Computed values

rev-vdW-DF2 run on MoNb3S8 (Cm, no. 8), ultrathin sheet, 1-layer finished: work function = 6.23 eV
r2SCAN run on Al2Ni(001) surface (Immm, no. 71), 4.0 Å thick finished: work function = 4.18 eV
r2SCAN run on manganese disilicide (MnSi2) (I4/mcm, no. 140), (101) face, 5.4 Å thick (remark: doubtful) finished: work function = 4.70 eV
PBEsol run on RuTi, (110) film, about 9 Å thick, with Nb for the outermost Ti finished: work function = 4.60 eV
PBE run on copper germanium selenide (Cu2GeSe3) (Cc, no. 9), (010) face, 6.0 Å thick finished: work function = 5.19 eV
PBEsol run on B1 indium phosphide(001) surface, 16.4 Å thick finished: work function = 4.67 eV [experiment: InP (zincblende, F-43m): work function = 4.65 eV]
BLYP run on RuIr (P-6m2), (11-20) surface, 5.4 Å film finished: work function = 4.45 eV
PBE run on molybdenum diphosphide (MoP2) (Cmc2_1, no. 36), (010) face, 5.6 Å thick finished: work function = 5.01 eV
PBE run on PtLi2Sb(110) surface (F-43m, no. 216), 18.0 Å thick finished: work function = 4.01 eV
PBE run on VNb5N3(010) surface (Cm, no. 8), 9.1 Å thick finished: work function = 3.78 eV
WC run on GaMn, film with its surfaces parallel to the (110) planes, ≈9-Å-thick layer, film plane {100} in the underlying cubic frame, outermost Ga exchanged for Pt finished: work function = 4.89 eV
PBEsol run on ScAg, film with its surfaces parallel to the (110) planes, ~7 Å thick, outermost Sc replaced by Mg finished: work function = 3.77 eV
PBE+D3(BJ) run on 1T-VTe2 (P-3m1), sheet, 3 layers finished: work function = 4.59 eV [experiment: VTe2 (P-3m1): work function = 4.7 eV (film, 1 layer, (001) face, 300 K, synchrotron photoemission)]
PBEsol run on LiBi (P4/mmm), (110) surface, 14.2 Å film finished: work function = 3.90 eV
PBE run on TaNbN2 (P-6m2), (11-20) surface, 8.9 Å film finished: work function = 4.26 eV
PBEsol run on MoGeSi(110) surface (I4mm, no. 107), 9.2 Å thick finished: work function = 4.32 eV